chalcopyrite CuGaS2 in I-42d
functional: HSEsol
calculated band gap: 2.2 eV
observed: band gap = 2.4 eV

B1 Co6 Si2 in P-62m, hexagonal
functional: DFT (r2SCAN)
volume: 10 Å³ per atom

LiSc4Ge4 in Pnma, (120) surface
functional: DFT (r2SCAN)
work function: 3.6 eV

As1 Bi1 Ca2 O6 in Cmc2_1, orthorhombic
functional: hybrid DFT (HSE06)
calculated least direct gap: 4.58 eV

ordered Sc1.5Ga0.5N in P6_3/mmc, hexagonal
functional: DFT (r2SCAN)
resistivity at 300 K of a square wire 8 nm wide in r2SCAN, with any correction for spin-orbit coupling: 46.7 μΩ cm
Drude lifetime of the electrons at 300 K in r2SCAN, with any correction for spin-orbit coupling: 6.2 fs
phonon-limited resistivity at 77 K by Ziman's formula: 10.99 μΩ cm
plasma energy in r2SCAN, with any correction for spin-orbit coupling: 4.01 eV
rise of the phonon-limited resistivity with temperature at 300 K in r2SCAN, with any correction for spin-orbit coupling: 0.350 % per K
ratio of the highest to the lowest resistivity by direction in r2SCAN, with any correction for spin-orbit coupling: 13.31

ilmenite MgSnO3
functional: r²SCANh
static dielectric constant: 10
observed: MgSnO3 (phase not stated): static permittivity = 33 (ceramic, 293 K, at 1 MHz)

V4Zn5 in I4/mmm, (301) surface
functional: DFT (r2SCAN)
work function: 4.6 eV

Ga1 La1 Se2 in R-3m, rhombohedral
functional: DFT (r2SCAN)
bulk modulus: 37 GPa

Tb2Rh6Si in Fm-3m
functional: DFT (r2SCAN)
bulk modulus: 178 GPa

MgFeGe in P4/nmm
functional: r²SCAN+DMFT at 600 K with a fixed double counting
daylight transmittance of a metal's 10 nm film by DMFT: 26 %
paramagnet's gap in DMFT's optics: 0.0 eV
weight of the conductivity under 0.5 eV by DMFT, as a share of the bands': 74 %
absorption coefficient at 5000 nm by DMFT: 18.3 per μm
reflectance at 5000 nm by DMFT: 76 %
solar absorptance of a flat surface by DMFT: 47.3 %

Ba1 Ni2 Si2 in I4/mmm, tetragonal
functional: DFT (r2SCAN)
magnetic moment: 0.0 μB per atom

Ga1 Mg2 O6 Sb1 in R3, rhombohedral
functional: DFT (r2SCAN)
bulk modulus: 170 GPa

Ca1 Ni1 Si2 in Cmcm, orthorhombic
functional: DFT (r2SCAN)
shear modulus: 59 GPa
Young's modulus: 149 GPa

V5Ge2B in I4/mcm, (100) surface
functional: DFT (r2SCAN)
work function: 4.6 eV

ordered Mg0.75Cd0.25Te in P-43m, cubic
functional: a fit to the RPA's screening (on r²SCAN's bands)
inverse range of the screening: 1.10 Å⁻¹

Cd1 Ga1 S1 Sb1 in R3m, rhombohedral
functional: derived from AMSET without the carriers' screening of phonons (r²SCAN's bands fitted to HSE06's, with spin-orbit coupling), and from the phonons' Boltzmann equation (r²SCAN+rVV10)
peak figure of merit with holes at 600 K for the lattice scaled from 300 K: 0.099

Ni8 P2 Sc1 in C2/m, monoclinic
functional: DFT (r2SCAN)
volume: 12 Å³ per atom

NiTa8C4S8 in R-3m
functional: DFT (r2SCAN)
ratio of the second-greatest to the greatest of the three principal plasma energies: 1
share of sunlight that a flat surface absorbs: 52 %
transmittance of daylight through a film 200 nm thick: 1 %
plasmonic quality −ε1/ε2 at 555 nm: 0.00
reflectance at 555 nm: 31 %
contrast of the reflectance between polarisations at 555 nm: 14 points

Ba3 I2 O5 Sc2 in I4/mmm, tetragonal
functional: HSE06+D3
formation energy: -3.1 eV per atom

Hg2Ge2As3P in C2
functional: r²SCAN+rVV10
volume: 24 Å³ per atom

Sn1 Te4 Y2 in C2/m, monoclinic
functional: r²SCAN+rVV10
volume: 35 Å³ per atom

CsTe4Se2 in P1
functional: r²SCAN+rVV10
shear modulus: 7 GPa
Young's modulus: 17 GPa

Br3 Cr1 in P6_3/mcm, hexagonal
functional: r²SCAN+U+rVV10
largest atomic moment: 2.85 μB
magnetisation: 0.00 T
lead of parallel spins over the best other order: -33 meV per magnetic atom
observed: Br3 Cr1 (R-3): saturation magnetisation = 0.339 T (0 K); Br3 Cr1 (rhombohedral BiI3 type, R-3): ordered moment = 2.83 μB (for Cr, polarized neutron diffraction)

S1 Sn3 in Pmm2, orthorhombic
functional: hybrid DFT (HSE06)
calculated band gap: 0.0 eV